Calculations on AlPSZn (R3m, rhombohedral) with HSE06 yield a calculated E<sub>g</sub> (direct) of 3.142 eV.
With HSE06, we obtain for Cd<sub>2</sub>S<sub>2</sub>Se<sub>3</sub>Zn<sub>3</sub> (R3m, rhombohedral) a calculated E<sub>g</sub> (direct) of 1.754 eV.
Calculations on Cd<sub>2</sub>S<sub>3</sub>TeZn<sub>2</sub> (Cm, monoclinic) with PBEsol+D3(BJ) yield a calculated E<sub>g</sub> (direct) of 0.258 eV.
Calculations on CaO (P4<sub>2</sub>/mnm, tetragonal) with DD-RSH-CAM+SOC yield a calculated E<sub>g</sub> (direct) of 6.434 eV. Measurements on CaO (Fm-3m) find a smallest direct gap of 7.08 eV (assigned to Γ though others put the least direct gap at X, at an unstated temperature).
With TASK, we obtain for Mg2Al2S3Te2 (P-3m1) a calculated E<sub>g</sub> (direct) of 4.195 eV.
Calculations on LaLuO<sub>8</sub>V<sub>2</sub> (I-4m2, tetragonal) ((001) biaxial strain, ε = +0.5%) with PBEsol yield a calculated E<sub>g</sub> (direct) of 2.987 eV.
Calculations on Ga<sub>2</sub>InN<sub>6</sub>Sc<sub>3</sub> (Pmmm, orthorhombic) (in the unit cell of Sc<sub>3</sub>InAl<sub>2</sub>N<sub>6</sub>) with HSE06 yield a calculated E<sub>g</sub> (direct) of 1.962 eV.
Calculations on BrF<sub>2</sub>Rb (R-3m, rhombohedral) ((0001) biaxial strain, ε = -1.5%) with HSE06 yield a calculated E<sub>g</sub> (direct) of 4.627 eV, an energy relative to the unstrained structure of 0.670 meV atom⁻¹ and a mean in-plane stress (negative in compression) of -0.263 GPa.
With HSE06, we obtain for Al<sub>2</sub>GaNP<sub>2</sub> (Imm2, orthorhombic) a calculated E<sub>g</sub> (direct) of 1.595 eV and a reciprocal of the direction-averaged inverse hole effective mass of 0.354 m_e.
With r2SCANh, we obtain for TiHf2O6 (P-31m) a calculated E<sub>g</sub> (direct) of 3.493 eV.
With HSE06, we obtain for Ag<sub>2</sub>F<sub>6</sub>RbRh (R-3, rhombohedral) ((11-20) in-plane biaxial strain of +1.6%, no out-of-plane cell relaxation) a calculated E<sub>g</sub> (direct) of 3.774 eV.
With M06-SX, we obtain for BPSi<sub>2</sub> (I-42d, tetragonal) a calculated E<sub>g</sub> (direct) of 0.892 eV.
Calculations on AgF<sub>2</sub>K (R-3m, rhombohedral) with DD-r2SCANH+SOC yield a calculated E<sub>g</sub> (direct) of 7.807 eV.
Calculations on ordered GaP<sub>0.4</sub>As<sub>0.6</sub> (I-4m2, tetragonal) with PBEsol+D3(BJ) yield a calculated E<sub>g</sub> (direct) of 0.954 eV. In the lab, GaP0.4As0.6 (alloy, F-43m) shows a band gap of 1.91 eV (300 K).
With ωB97X, we obtain for AlCCl<sub>4</sub>CuO (P-1, triclinic) ([100] axis strained by +1%, remaining dimensions unchanged) (remark: doubtful: the cell may not be fully relaxed) a calculated E<sub>g</sub> (direct) of 10.84 eV.
Calculations on MgSSeZn (R3m, rhombohedral) with LDA yield a calculated E<sub>g</sub> (direct) of 1.487 eV.